[DFT-PBEsol] gallium indium nitride GaInN2 in No. 156: volume per atom = 13 Å³/atom
[DFT-PBEsol] rock-salt RbBr in No. 225: volume per atom = 40 Å³/atom [experiment: volume = 40.65 Å³/atom (diffraction)]
[PET-OMat-S (machine-learned potential)] rock-salt BaSe, -1% uniaxial deformation along [111]: volume per atom = 37 Å³/atom [experiment: unstrained BaSe (Fm-3m): volume = 35.94 Å³/atom (diffraction)]
[DFT-PBEsol] YScInN3 in P3m1: volume per atom = 13 Å³/atom
[DFT-r2SCAN] titanium chromium carbide TiCrC2 in No. 166: volume per atom = 9 Å³/atom
[DFT-PBEsol] hexagonal Na3Sb in P63/mmc: volume per atom = 29 Å³/atom [experiment: volume = 29.48 Å³/atom (diffraction)]
[GFN1-xTB (tight binding)] BeTe in F-43m, +3.6% biaxial strain in the (110) plane: volume per atom = 23 Å³/atom
[DFT-PBEsol] Li-Cu-Al compound LiCu2Al in No. 225: volume per atom = 12 Å³/atom